With DFT-r2SCAN, we obtain for cubic cesium hafnium bromide (relaxed from Fm-3m) a calculated minimum vertical band gap of 3.696 eV. Calculations on yttrium oxytelluride (I4/mmm, tetragonal) with DFT-HSE06 yield a calculated minimum vertical band gap of 3.123 eV. With revPBE0, we obtain for ordered Al0.25Sc0.25In0.5N (Cmmm, orthorhombic) a calculated minimum vertical band gap of 2.847 eV. Calculations on Cl2Pb2Te (P-3m1, trigonal) with DFT-r2SCAN yield a calculated minimum vertical band gap of 1.820 eV. With DFT-PBEsol, we obtain for CdSiP2 (I-42d) (+1% biaxial strain in the (100) plane) a calculated minimum vertical band gap of 1.314 eV. As measured, unstrained CdSiP2 (chalcopyrite, I-42d) has a smallest direct gap of 2.71 eV (90 K, thermoreflectance). Calculations on ordered In0.75Ga0.25Te0.5Se0.5 (R3m, rhombohedral) ([1-100], [11-20] shear strain component = +0.75%) with PBE0+SOC yield a calculated minimum vertical band gap of 0.936 eV. With HSE06+D3(BJ), we obtain for Ga3In3SSe5 (Cm, monoclinic) (biaxially strained by +0.5% in the (001) plane) a calculated minimum vertical band gap of 1.487 eV, a strain energy per atom of 0.277 meV per atom and an average in-plane stress (tensile positive) of 0.339 GPa. With DFT-r2SCAN, we obtain for F2Na (C2/m, monoclinic) a calculated minimum vertical band gap of 1.656 eV. Calculations on rock-salt PbSe (Fm-3m) (+5.4% shear strain between [001] and [110]) with DFT-HSE06 yield a calculated minimum vertical band gap of 0.737 eV, a strain energy per atom of 5.083 meV per atom and a shear component of the stress tensor of 1.026 GPa. Experiment gives unstrained PbSe (rocksalt, Fm-3m) a smallest direct gap of 0.29 eV (300 K). Calculations on Al2O3 (R-3) with DFT-r2SCAN yield a calculated minimum vertical band gap of 6.913 eV. As measured, Al2O3 (α, R-3c) has a band gap of 8.7 eV (single crystal). With DFT-HSE06, we obtain for CsRbCa2Sb2 (P4mm) a calculated minimum vertical band gap of 2.302 eV. Calculations on MgZn2In2O6 (R3m) (+2% biaxial strain in the (11-20) plane, other dimensions held) with DFT-HSE06 yield a calculated minimum vertical band gap of 2.567 eV. Calculations on AuK2P (Cmcm, orthorhombic) with PBE0 yield a calculated minimum vertical band gap of 1.939 eV. With evGW@r2SCAN, we obtain for Br3ClK2Pd (Amm2, orthorhombic) a calculated minimum vertical band gap of 4.567 eV. Calculations on C2SiTi (R3m, rhombohedral) (+1% strain along [0001], no Poisson relaxation) with sX-LDA yield a calculated minimum vertical band gap of 1.903 eV. Calculations on ordered In0.5Al0.5P0.5Sb0.5 (Pmm2, orthorhombic) (biaxially strained by -1% in the (001) plane) with LMBJ yield a calculated minimum vertical band gap of 0.779 eV. Calculations on wurtzite gallium phosphide (P6_3mc, hexagonal) (under an applied pressure of 2 GPa) with RS-DDH yield a calculated minimum vertical band gap of 2.160 eV. Experiment gives GaP (P63mc) a band gap of 2.19 eV (nanostructure, film, 10 K, photoluminescence excitation). Calculations on Cd5S3Se2 (I-4m2) (+2% uniaxial strain along [001]) with TPSS yield a calculated minimum vertical band gap of 0.941 eV. Calculations on CdZn3SeTe3 (Amm2) (-0.5% biaxial strain in the (010) plane) with DFT-r2SCAN yield a calculated minimum vertical band gap of 1.371 eV. With DFT-HSE06, we obtain for AsB2N (P-4m2, tetragonal) (biaxially strained by +0.5% in the (001) plane) a calculated minimum vertical band gap of 0.666 eV, a strain energy per atom of 0.695 meV per atom and an average in-plane stress (tensile positive) of 2.326 GPa. Calculations on CH5NO2 (Pc, monoclinic) (under an applied pressure of 3 GPa) with DD-RSH-CAM yield a calculated minimum vertical band gap of 9.241 eV. Calculations on ordered CsAgCdTe1.5Se0.5 (C2, monoclinic) with DD-RSH-CAM yield a calculated minimum vertical band gap of 2.132 eV. Calculations on Pb5S6Sr (C2/m, monoclinic) with DFT-HSE06 yield a calculated minimum vertical band gap of 1.541 eV. With DFT-HSE06, we obtain for BrCaNSr (R-3m, rhombohedral) a calculated minimum vertical band gap of 3.235 eV.